Computed values

PBEsol run on NbTi3O8 in Pmm2, neutral O vacancy (site 6 of 6), 24-atom cell, from the pure elements finished: energy of formation = 5.41 eV
PBEsol run on Ni3Cd3S4 in Pm, P substituting for S (next to 1 Ni), 12.5% P (remark: doubtful) finished: density of states within about 0.4 eV of the Fermi energy = 0.460 states/eV per atom
PBEsol run on SiGe5N8 in Cc, O substituting for N (site 6 of 8), 1 in 16 finished: a = 8.220 angstrom, unit-cell parameter b = 14.10 angstrom, lattice parameter c = 5.954 angstrom, mean distance between the dopant and its 3 nearest neighbours = 1.919 angstrom, per-atom volume change ΔV/V_0 = 1.917 %
PBEsol run on rhodochrosite (MnCO3) in R-3c, Cu substituting for Mn, 1 in 8 finished: substitution energy = 1.89 eV
revPBE run on orthorhombic Ga3As2Sb (010) in Imm2, no. 44, 6.2 Å film finished: workfunction = 4.42 eV
PBEsol run on SnGeSi in P3m1, (11-20) surface, 6.2 Å film, hydrogen-capped finished: E_surf with the bulk solid and H2 molecules as reference states = 0.262 J m⁻²
r2SCAN run on rhombohedral ZrVC2 (11-20) in R-3m, no. 166, 4.7 Å film finished: surface energy = 3.11 J m⁻²
PBEsol run on L10 CoNi in P4/mmm, (110) surface, 5.1 Å film finished: surface energy = 2.85 J m⁻²
PBEsol run on rhombohedral GaAl4N5 in R3m, no. 160, neutral point defect Ga_Al (site 4 of 4), 40-atom cell, from the pure elements finished: energy of formation = 1.75 eV
HSE06@PBE run on monoclinic BiSbSe2Te in P2/m, no. 10, 2D form, 1 layer finished: IP = 5.85 eV
PBEsol run on Fe3Ni in Cmmm, (010) surface, 7.8 Å film finished: workfunction = 4.92 eV
LDA run on monoclinic PbGeO2 in Pc, no. 7, 2D form, 1 layer finished: cleavage energy E_cl = 0.35 J m⁻²
PBE run on tetragonal TaNiAl2 in I-4m2, no. 119, point defect Co_Ni, 1 in 9 finished: a = 3.814 angstrom, lattice parameter c = 8.133 angstrom, mean distance between the dopant and its 12 nearest neighbours = 2.750 angstrom, per-atom volume change ΔV/V_0 = -0.194 %
r2SCAN run on fcc La in Fm-3m, no. 225 finished: density of states within about 0.2 eV of the Fermi energy = 1.803 states/eV per atom, average electron speed at the Fermi level = 4.212 10⁵ m/s
HSE06 run on Ge3SiO8 in C2/m, Bi substituting for Ge (site 2 of 2), 16.7% Bi finished: computed gap between the highest occupied and lowest unoccupied levels = 0.000 eV
r2SCAN+rVV10 run on trigonal LaY3O6 (11-20) in P3m1, no. 156, 3.7 Å film finished: surface energy = 1.36 J m⁻²
PET-OMat-S+D3(BJ) (machine-learned potential) run on tetragonal SnGe3S8 in I-42m, no. 121 finished: average volume per atom = 22.6 Å^3/atom
PBEsol run on rhombohedral CuCrSe2 (11-20) in R3m, no. 160, 7.4 Å film finished: surface energy = 0.57 J m⁻²
SevenNet-l3i5 (machine-learned potential) run on orthorhombic Ti2Ni2SiGe in Pmn2_1, no. 31 finished: polycrystalline transverse sound velocity = 3.085 km/s, elastic-constant Debye temperature T_D = 431.3 K
r2SCAN run on monoclinic CoPtNi2Si4 in Pm, no. 6, point defect Ga_Si (site 2 of 4), 12.5% Ga finished: density of states within about 0.4 eV of the Fermi energy = 0.280 states/eV per atom
SevenNet-l3i5 (machine-learned potential) run on rhombohedral Si2CGe in R3m, no. 160 (remark: doubtful: it relaxed to a cell whose proportions differ from the given one's by over 8%) finished: formation energy from the elements = 0.20 eV atom⁻¹
LDA run on alpha-SnO in P4/nmm, no. 129, 2D form, 5 layers finished: IP = 4.48 eV [experiment: SnO (P4/nmm): ionisation energy 4.65 eV (film, p-type, measured in air, photoelectron spectroscopy in air)]
LDA run on monoclinic MnPS3 in C2/m, no. 12, 2D form, 1 layer (remark: not the ground state) finished: workfunction = 5.32 eV [experiment: MnPS3 (layered MPS3 structure, C2/m): work function 5.45 eV (few layers, 13 layers, (001) face, ARPES secondary electron cutoff)]
vdW-DF run on rhombohedral Ti2CN (11-20) in R-3m, no. 166, 6.1 Å film (remark: doubtful: it includes the strain energy of another functional's geometry) finished: surface energy = 3.16 J m⁻²